formula & symmetry & case & functional & result & measured \\
\hline
ZrP₂S₆ & R3, no. 146 & - & DFT-r2SCAN & mass density 2.53 g/cm3; formation energy ΔEcp relative to the most competing phases 11 meV atom⁻¹; cohesive energy 4.14 eV atom⁻¹ & - \\
UHf2B6 & P6/mmm & - & DFT-PBE & total magnetic moment per atom 0.00 Bohr magnetons per atom & - \\
TlNbS₃ & P6₃mc, no. 186 & - & DFT-HSE06 & calculated energy gap 0.56 eV & - \\
Mn₄Bi₃Sb & P6̄m2, no. 187 & transition: Curie & PBE force theorem & force-theorem Weiss temperature 673 K; magnon bandwidth from the magnetic force theorem 130 meV; spin-wave stiffness D from the magnetic force theorem 548 meV Å² & - \\
BiO2 & Fm-3m & - & DFT-r2SCAN & ΔEf -0.91 eV atom⁻¹ & - \\
NpRu₂Si₂ & I4/mmm, no. 139 & - & DFT-PBE & atomic volume 16.7 A^3/atom & volume = 16.33 Å³/atom (diffraction) \\
Cs₂Pb₂O₃ & I2₁3, no. 199 & - & DFT-PBE & total magnetic moment per atom 0.00 Bohr magnetons per atom & - \\
ordered CdTe₀.₅Se₀.₅ & R3m, no. 160 & - & rev-vdW-DF2 & atomic volume 32.0 A^3/atom & - \\